Calculations on monoclinic Hf1 Ni3 P4 Pd1 Ti2 [#6] with PBEsol yield a V/N of 13.9 Å³/atom.

With r2SCAN+rVV10, we obtain for cotunnite-type SnCl2 [Pnma] (started as P21/c) a V/N of 26.0 Å³/atom. In the lab, it shows a volume of 26.49 Å³/atom (diffraction).

Calculations on orthorhombic Mo1 Nb1 Re1 Se8 W1 [#25] with vdW-DF yield a V/N of 23.4 Å³/atom.

With r2SCAN, we obtain for orthorhombic Nb5Ni intermetallic [#65] a V/N of 16.7 Å³/atom. When Nb5Ni (Fd-3m) is measured, the volume is 16.44 Å³/atom (diffraction).

With PBEsol, we obtain for RuIr3O8 [Immm] (-3% biaxial strain in the (100) plane) a V/N of 10.1 Å³/atom.

Calculations on monoclinic ScAgV2O7 (scandium silver vanadium oxide) [#5] (-2.4% strain applied along the [100] axis) with PET-OMat-S (machine-learned potential) yield a V/N of 14.3 Å³/atom.

Calculations on orthorhombic Ga5Al2N7 (gallium aluminum nitride) [#44] (Imm2 configuration, 43% heteroatomic pairs) with r2SCAN yield a V/N of 11.1 Å³/atom.

With PBEsol, we obtain for WGe2 [P6222] a V/N of 15.0 Å³/atom.

With PET-OMAD-S (machine-learned potential), we obtain for monoclinic Ge4 Se1 Te3 [#8] (ε_biax = -1.2% in the (001) plane) a V/N of 24.8 Å³/atom.

With AM05, we obtain for tetragonal Na2AlH5 (sodium aluminum hydride) [#123] a V/N of 12.5 Å³/atom.

Calculations on face-centered cubic Al with PET-OMat-S (machine-learned potential) yield a V/N of 16.4 Å³/atom. In the lab, it shows a volume of 16.60 Å³/atom (diffraction).

Calculations on Ca2GeO4 [I4/mmm] (at 16 GPa) with PET-MAD-S 1.6 (machine-learned potential) yield a V/N of 10.7 Å³/atom. As measured, Ca2GeO4 (Pnma) at ambient pressure has a volume of 14.46 Å³/atom (295 K, diffraction).